DFT results

PBEsol+D3(BJ) predicts that wurtzite AlN (P63mc) has a theoretical VBM–CBM gap of 4.12 eV. As measured, it has a band gap of 6.2 eV (2H, 300 K).

HSEsol gives ilmenite TiCdO3 (R-3) a theoretical VBM–CBM gap of 4.60 eV. In experiments on TiCdO3 (R-3), the band gap is 4.03 eV (film, 174.85 nm, UV-Vis transmission).

PBE+D3 predicts that InNaSe2 (R-3m) (at p = 1 GPa) has a theoretical VBM–CBM gap of 1.04 eV.

GW (G0W0@PBE) gives β-cristobalite SiO2 (I-42d) a theoretical VBM–CBM gap of 8.93 eV. In the lab, SiO2 (quartz, P3121) shows a band gap of 9.0 eV (approximate).

DFT (PBE) gives Lu3LaS4 (Pm-3m) a theoretical VBM–CBM gap of 0.00 eV.

DFT (PBE) gives B1 NaCl a theoretical VBM–CBM gap of 5.00 eV. Experiment gives NaCl (Fm-3m) a band gap of 8.5 eV (NaCl type).

DFT (PBEsol) predicts that wurtzite SiC (at p = 1.5 GPa) has a theoretical VBM–CBM gap of 2.11 eV. As measured, SiC (2H, P63mc) at ambient pressure has a band gap of 3.33 eV (indirect).

GW (G0W0@PBE) gives AlB2N2P (I-4m2) a theoretical VBM–CBM gap of 1.97 eV.

GW (G0W0@PBE) gives AlCaSiH (P3m1) ((0001) plane strained biaxially by -2%) a theoretical VBM–CBM gap of 0.87 eV.

DFT (PBEsol) gives CuRh3 (P-6m2) a theoretical VBM–CBM gap of 0.00 eV.

rSCAN gives rock-salt LiCl (Fm-3m) a theoretical VBM–CBM gap of 7.22 eV. Experimentally, it has a band gap of 9.5 eV (rock-salt, approximate).

HSE03 predicts that rocksalt InSb (Fm-3m) has a theoretical VBM–CBM gap of 0.00 eV. As measured, InSb (sphalerite, F-43m) has a band gap of 0.17 eV (300 K, direct).

r2SCAN meta-GGA predicts that SnCdS2 (R3m) has a theoretical VBM–CBM gap of 0.87 eV.

PBE0 gives KO3Br (R3m) a theoretical VBM–CBM gap of 5.77 eV.

GW (G0W0@PBE) predicts that rocksalt CaS ((111) plane strained biaxially by +1.6%) has a theoretical VBM–CBM gap of 4.05 eV. Measurements on unstrained CaS (NaCl type, Fm-3m) find a band gap of 4.43 eV (single crystal, 2 K, indirect, X conduction band to Gamma valence band).

DFT (PBEsol) gives Zr2TaB6 (R-3m) a theoretical VBM–CBM gap of 0.00 eV.